Computed values

According to DFT-PBEsol, Sr4CaTe5 (I4/mmm) has a θD from elastic constants of 216.4 K.
According to r²SCAN+SOC, inverse Heusler AlCoTi₂ (remark: doubtful) has a theoretical bandgap of 0.00 eV.
At the DFT (r2SCAN) level, CaSnSi2O7 (C2) shows a softest optical mode frequency at q = 0 (negative if unstable) of 85.65 cm^-1, a relative permittivity εr (electronic contribution, averaged over directions) of 3.041 and a direction-averaged n(0) of 1.744.
At the hybrid DFT (HSE06) level, Na₃BrF₂ (P-3m1) shows a theoretical Eg^dir of 3.887 eV.
At the DFT-PBEsol level, Ga₂TeSe (R-3m) (+1.5% shear strain between [11-20] and [1-100]) shows an electrical resistivity at 300 K of 19.4 μΩ·cm.
According to hybrid DFT (HSE06), Pt₄CrV (Pmmm) has a theoretical bandgap of 0.00 eV.
According to LDA+SOC, SnIrNiTi (I-4m2) (on the lattice of TiIrRhSn) has a largest single-site spin moment (m_max) of 0.377 μ_B and a max. abs. orbital moment on a single atom of 0.035 μ_B.
According to HSE06+D3(BJ), TiSnPtS6 (P3m1) has a stiffness matrix element C33 of 45.81 GPa, a stiffness matrix element C44 of 19.08 GPa and a Poisson's ratio νH in the Hill approximation of 0.229.
At the DSH level, MgGaAlS2Te2 (P1) shows a theoretical bandgap of 3.17 eV.
According to DFT-PBEsol, M'-lutetium orthotantalate (P2/c) (+2.4% biaxial strain in the (100) plane) has a softest optical mode frequency at q = 0 (negative if unstable) of 68.60 cm^-1, a relative permittivity εr (electronic contribution, averaged over directions) of 4.753 and a direction-averaged n(0) of 2.180. In the lab, unstrained LuTaO4 (M'-type fergusonite, P2/a, P2/c) shows an electronic permittivity of 4.18 (ceramic, 300 K, infrared reflectivity fit).
At the hybrid DFT (HSE06) level, Al₅Rh₄Nb (P4/mmm) shows a softest optical mode frequency at q = 0 (negative if unstable) of 79.22 cm^-1.
According to r²SCAN+rVV10, Hf₄GeSi (I422) has a D(E) averaged from about 0.2 eV below to about 0.2 eV above EF of 0.363 states/eV per atom.
According to r²SCAN+D3(BJ)-ATM, MgCa₂TeS₂ (C2/c) has a hole conductivity effective mass (directional harmonic mean) of 0.519 mₑ.
At the hybrid DFT (HSE06) level, TaLu₆O₁₂ (R-3) shows a formation energy from the elements of -3.42 eV atom⁻¹.
According to hybrid DFT (HSE06), triclinic CaGe₂O₅ (+1% biaxial strain in the (100) plane) has a longest center-to-vertex distance in the Ge coordination polyhedron of 1.944 Å and a strain perpendicular to the (100) plane of -0.561 %.
At the BEEF-vdW level, Zn₃Si (Cmmm) shows a B0 of 67 GPa.
At the DFT-PBEsol level, BNbO₄ (I-4) (on the lattice of BVO4) shows a theoretical Eg^dir of 4.449 eV.
According to hybrid DFT (HSE06), calcium hafnium oxide (Cmcm) has a softest optical mode frequency at q = 0 (negative if unstable) of 60.86 cm^-1.
According to AM05, In₂Sr₃As₄ (C2/m) (remark: doubtful: it includes the strain energy of another functional's geometry) has a formation energy from the elements of -0.87 eV atom⁻¹.
According to DFT (r2SCAN), Hf2Zr2CN3 (P4/mmm) (on the lattice of Hf2Nb2CN3) has a D(E) averaged from about 0.2 eV below to about 0.2 eV above EF of 0.252 states/eV per atom.
At the DFT (r2SCAN) level, zirconium oxide (P4₂/nmc) shows a theoretical bandgap of 4.60 eV. Measurements on ZrO2 (P42/nmc) find a band gap of 5.8 eV (tetragonal).
According to DFT (r2SCAN), AlPt₃ (Fm-3m) has a mean atomic volume of 15.1 Å3/atom.
At the SCAN+rVV10 level, Al₂Y₆C (Fm-3m) shows a formation energy from the elements of -0.41 eV atom⁻¹.
According to PET-OMAD-S (machine-learned potential), α-cristobalite germanium oxide (P4₁2₁2) (+3% biaxial strain in the (110) plane) has a mean atomic volume of 15.5 Å3/atom. In the lab, unstrained GeO2 (P42/mnm) shows a volume of 9.26 Å³/atom (diffraction).